DFT results

DFT (r2SCAN) run on trigonal InBNP [P3m1] (remark: without LO-TO splitting) finished: highest Γ-point phonon frequency = 913 cm-1
DFT-PBEsol run on ordered BiSbSe₀.₅S₁.₅Te, two-dimensional crystal (remark: without LO-TO splitting) finished: highest Γ-point phonon frequency = 243 cm-1
MACE-MPA-0+D3(BJ) (machine-learned potential) run on monoclinic NbOI₂ [C2], -1% uniaxial strain parallel to [001] (remark: without LO-TO splitting) finished: highest Γ-point phonon frequency = 455 cm-1 [observed: unstrained NbOI2 (C2): highest zone-centre phonon = 612 cm⁻¹ (Raman)]
PET-MAD-S 1.6 (machine-learned potential) run on rhombohedral SrHgF₃ [R3c] (remark: without LO-TO splitting) finished: highest Γ-point phonon frequency = 373 cm-1
DFT-PBE run on Sn2SSe [R-3m], -2% biaxial strain in the (10-10) plane (remark: without LO-TO splitting) finished: highest Γ-point phonon frequency = 181 cm-1
PET-OMat-S (machine-learned potential) run on monoclinic ordered PtNiGe₀.₅Si₁.₅ [Pm] (remark: without LO-TO splitting) finished: highest Γ-point phonon frequency = 382 cm-1
PET-OMAD-S (machine-learned potential) run on YInN2 [C2/m] (remark: without LO-TO splitting) finished: highest Γ-point phonon frequency = 591 cm-1
SevenNet-l3i5 (machine-learned potential) run on hexagonal Zn₂PH [P6̄m2] (remark: without LO-TO splitting) finished: highest Γ-point phonon frequency = 325 cm-1